Computed values

According to PBEsol, hcp Co (space group P63/mmc) (uniaxial [0001] strain of -1%) has a density of electronic states g(E) within roughly 0.2 eV on either side of the Fermi level of 0.821 states/eV per atom, a mean Fermi velocity ⟨v_F⟩ of 3.805 10⁵ m/s, an electron spin polarization in an energy window around E_F of -59.61 %, a maximum local spin moment of 1.563 Bohr magnetons, an energy relative to the unstrained structure of 1.340 meV atom⁻¹ and an axial stress under uniaxial loading (tensile positive) of -4.180 GPa. Experiment gives unstrained Co (P63/mmc) an ordered moment of 1.71 μB (powder, for Co).

According to r²SCAN, orthorhombic MoW2O9 (space group Cmmm) has an atomic volume of 14.9 Å^3/atom.

According to LDA, a free-standing 2D crystal of GeSSe has a lowest optical-branch frequency at the BZ center (negative for an imaginary mode) of 126.0 1/cm.

According to PBEsol, cubic Ba2TiMoO6 (space group Fm-3m) (remark: without LO-TO splitting) has a highest-frequency Γ mode without LO–TO splitting of 705 1/cm.

According to rev-vdW-DF2, ZnGeO2 (space group Cmc21) has an atomic volume of 11.9 Å^3/atom.

At the PBEsol level, orthorhombic CoNiB (space group Fmmm) (-3.6% equibiaxial strain in (100)) shows a net spin moment of 0.18 μB/atom.

According to PBEsol, tetragonal VTaO4 (space group I41md) (-1% equibiaxial strain in (001)) has an atomic volume of 10.7 Å^3/atom.

According to MACE-MPA-0 (machine-learned potential), trigonal Mg4SSeTe2 (space group P3m1) has a C44 of 12.91 GPa, a Voigt-Reuss-Hill Poisson ratio ν_VRH of 0.350, a polycrystalline longitudinal sound velocity of 4.479 km/s, an isotropic aggregate V_S of 2.154 km/s and a θ_D from the mean sound velocity of 232.9 K.

At the PBE level, cubic Na2WO4 (space group Fd-3m) shows a cell parameter a of 9.232 Å, a mass density of 4.961 g/cc and an average nearest-neighbor distance ⟨d_NN⟩ of 1.977 Å. Experimentally, it has a = 9.13 Å (spinel, 298 K).

According to LDA, pyrite-type PdS2 (space group Pa-3) has a density of electronic states g(E) within roughly 0.4 eV on either side of the Fermi level of 0.554 states/eV per atom.

At the rigid-ion Morse (force field) level, Si2GeO6 (space group C2) (+3.6% biaxial strain in the (001) plane) shows an atomic volume of 14.7 Å^3/atom.

According to PBE, tetragonal MgZn4O5 (space group I-4m2) (-3% equibiaxial strain in (100)) has a c-axis lattice parameter of 22.30 Å, a mass density of 5.084 g/cc, an average nearest-neighbor distance ⟨d_NN⟩ of 1.978 Å, a d_min(Zn–first shell) of 1.985 Å, a longest center-to-vertex distance in the Zn coordination polyhedron of 1.992 Å and a perpendicular strain ε_⊥ along the (100) normal of 2.861 %.

At the RPBE+U level, smithsonite (ZnCO3) (space group R-3c) shows a theoretical bandgap energy of 4.07 eV.

According to GW (G0W0@PBE), orthorhombic Ga2B2N3As (space group Pmm2) has a theoretical minimum direct band gap of 2.187 eV.

According to PBE, cubic Mn3GaP (space group Pm-3m) (remark: not the ground state) has a lowest optical-branch frequency at the BZ center (negative for an imaginary mode) of -114.5 1/cm.

At the r²SCAN level, tetragonal ScYN2 (space group P4/mmm) (using the ScInN2 cell parameters) shows a theoretical bandgap energy of 0.23 eV.